{"formula": "AlScLa2O6", "sg": "#123", "xc": "HSE", "calculated band gap [eV]": 4.36}
{"formula": "Sc2Ge2S5", "sg": "#164", "xc": "DFT-LDA", "volume [Å³ per atom]": 19.4}
{"formula": "In2BAs3", "sg": "P3m1", "xc": "GGA-PBE", "bulk modulus [GPa]": 58}
{"formula": "SnCu2Ag", "sg": "#187", "xc": "PET-OMat-S (machine-learned potential)", "volume [Å³ per atom]": 17.1}
{"formula": "TiSSe", "sg": "P3m1", "case": "on the lattice of HfSSe", "xc": "PBE+D3(BJ)", "bulk modulus [GPa]": 14}
{"formula": "α-disodium molybdate", "case": "+1.5% (111) biaxial strain, out-of-plane dimension fixed", "xc": "PBE0@PBE", "calculated band gap [eV]": 6.87, "experiment": "unstrained Na2MoO4 (Fd-3m): optical gap 4.57 eV (absorption edge from [F(R)hv]^2 plot, UV-Vis diffuse reflectance)"}
{"formula": "AlIn5N2Sb4", "sg": "#156", "xc": "GGA-PBEsol", "calculated band gap [eV]": 0.00}
{"formula": "NbTiSr2O6", "sg": "#123", "case": "(100) plane strained biaxially by +1.6%", "xc": "GGA-PBE", "calculated band gap [eV]": 0.00}
{"formula": "Ba2YTaF12", "sg": "C222", "case": "+1% uniaxial strain along [010]", "xc": "GGA-PBEsol", "calculated band gap [eV]": 4.74}
{"formula": "Mn2SrBa2O7", "sg": "#139", "xc": "r²SCAN", "net moment [μB per atom]": 0.51}
{"formula": "Ni6PtMn", "sg": "#225", "xc": "GGA-PBEsol", "net moment [μB per atom]": 0.95}
{"formula": "In2AlN2Sb", "sg": "P3m1", "xc": "GGA-PBEsol", "volume [Å³ per atom]": 17.9}
{"formula": "L12 Ni3Fe", "sg": "#221", "xc": "r²SCAN+rVV10", "remark": "doubtful: it includes the strain energy of another functional's geometry", "energy of formation [eV per atom]": -0.13}
{"formula": "ZnCdSSe", "sg": "#156", "xc": "GGA-PBEsol", "volume [Å³ per atom]": 23.6}
{"formula": "NbZrBa2O6", "sg": "#225", "xc": "LAK", "remark": "doubtful: it includes the strain energy of another functional's geometry", "energy of formation [eV per atom]": -3.36}
{"formula": "Mg2Cd2SSeTe2", "sg": "Pmm2", "case": "+1% biaxial strain in the (001) plane, other dimensions held", "xc": "r²SCAN", "mean electron mass [electron masses]": 0.18}
{"formula": "PtSeTe", "sg": "#156", "case": "pressure: 1.5 GPa", "xc": "PBE+D3(BJ)", "lattice constant a [Å]": 3.911, "lattice constant c [Å]": 4.837, "density [g/cm³]": 10.41, "mean distance to the nearest neighbour [Å]": 2.602, "shortest distance from Se to its first shell of neighbours [Å]": 2.579, "longest distance from Se to its first shell of neighbours [Å]": 2.579}
{"formula": "Co3Fe3Mn2", "sg": "#25", "case": "under uniaxial strain of +2.4% in the [100] direction", "xc": "GGA-PBEsol", "remark": "doubtful", "volume [Å³ per atom]": 10.1}
{"formula": "PbFCl-type PrOCl", "sg": "P4/nmm", "xc": "PET-OMat-S (machine-learned potential)", "volume [Å³ per atom]": 19.3, "experiment": "volume 18.63 Å³/atom (diffraction)"}
{"formula": "IrO2", "sg": "P42/mnm", "xc": "GGA-PBE", "density of states within about 0.2 eV of the Fermi level [states/eV per atom]": 0.511}
{"formula": "molybdenum mononitride", "sg": "#194", "xc": "r²SCAN", "density of states within about 0.2 eV of the Fermi level [states/eV per atom]": 0.352}
{"formula": "NiCo2", "sg": "#140", "xc": "GGA-PBEsol", "net moment [μB per atom]": 1.40}
{"formula": "LuAuGe", "sg": "P63mc", "xc": "MS2", "volume [Å³ per atom]": 19.4, "experiment": "volume 19.68 Å³/atom (diffraction)"}
{"formula": "Hf3Se5S", "case": "freestanding sheet, +2.4% equibiaxial in-plane strain", "xc": "TPSS", "electron affinity [eV]": 4.90}
{"formula": "Sn3Ag5Au4", "sg": "#156", "xc": "PW91", "remark": "doubtful: it includes the strain energy of another functional's geometry", "energy of formation [eV per atom]": -0.01}
{"formula": "SbTaC2", "sg": "P63mc", "case": "on the lattice of SbVC2", "xc": "GGA-PBE", "mean distance to the nearest neighbour [Å]": 2.076, "mean distance from the Ta site to its 4 nearest neighbours [Å]": 2.062}
{"formula": "MnCsGeO4", "sg": "#33", "xc": "PBE+U", "volume [Å³ per atom]": 17.7}
{"formula": "BeCdSi2P4", "sg": "I-4", "case": "at 16 GPa", "xc": "GGA-PBE", "remark": "without LO-TO splitting", "top optical phonon [cm⁻¹]": 642}
{"formula": "CuAu-I InAlAs2", "case": "under uniaxial strain of -0.8% in the [110] direction", "xc": "PET-OMAD-S (machine-learned potential)", "energy relative to the unstrained cell [meV/atom]": 0.266, "uniaxial stress, positive in tension [GPa]": -0.403}
{"formula": "wurtzite magnesium sulphide", "xc": "GGA-PBE", "density [g/cm³]": 2.030, "mean distance to the nearest neighbour [Å]": 2.463, "lattice constant a [Å]": 4.051, "lattice constant c [Å]": 6.486, "mean distance from the Mg site to its 4 nearest neighbours [Å]": 2.465, "experiment": "MgS (cubic, Fm-3m): density 2.68 g/cm³ (298 K)"}
{"formula": "Mg4CaBaSb4", "sg": "#10", "xc": "GGA-PBEsol", "mean electron mass [electron masses]": 0.29}
{"formula": "HgMgF4", "sg": "#65", "case": "(100) plane strained biaxially by +1.6%", "xc": "DFT-LDA", "energy relative to the unstrained cell [meV/atom]": 4.280, "mean in-plane stress, positive in tension [GPa]": 3.624}